Calculated properties

Ti₃Ni₃GeSi₂ [P6̄2m] by PBEsol (remark: doubtful) → bulk resistivity at room temperature 138.4 μΩ cm
In4AlP5 [R3m] by GFN1-xTB (tight binding) → incompressibility 68 GPa
SrGa₂P₂ [R3̄m] by HSE06 → mean atomic volume 22.5 Å3/atom
Ti₄ZnPd [Cmmm] by r2SCAN → lowest zone-centre optic mode frequency (negative when imaginary) 62.52 cm⁻¹
A15 Nb₃In, (110) plane strained biaxially by +1%, remaining dimensions unchanged by r²SCAN+SOC → calculated E_gap 0.00 eV; vs experiment: unstrained Nb3In (Pm-3n): band gap 0 eV (a metal, no gap)
Hf₂GeN [P6₃/mmc], (0001) plane strained biaxially by +2.4%, remaining dimensions unchanged by r²SCAN-L → calculated E_gap 0.00 eV
Zn₂SiSeS₃ [P1] by PET-OMAD-S (machine-learned potential) (remark: without LO-TO splitting) → maximum zone-center phonon frequency (no LO-TO splitting) 508 cm⁻¹
Mg3Zn5O8 [P3m1] by evGW0@PBEsol → calculated E_gap 3.32 eV